LAK run on Hf1 Nb1 O4 [P4̄m2, tetragonal] (remark: doubtful: it includes the strain energy of another functional's geometry) finished: formation energy per atom = -3.27 eV/atom
PBE run on MoRuN2 [Cmc21], -2% biaxial strain in the (001) plane finished: cell volume per atom = 9.8 Å³/atom
PBEsol+D3(BJ) run on rock-salt AgBr [Fm-3m] finished: cell volume per atom = 21.9 Å³/atom [experiment: volume 24.04 Å³/atom (diffraction)]
PET-OMat-S (machine-learned potential) run on ordered Cd₀.₅Hg₀.₅S [Pmm2, orthorhombic] finished: cell volume per atom = 26.6 Å³/atom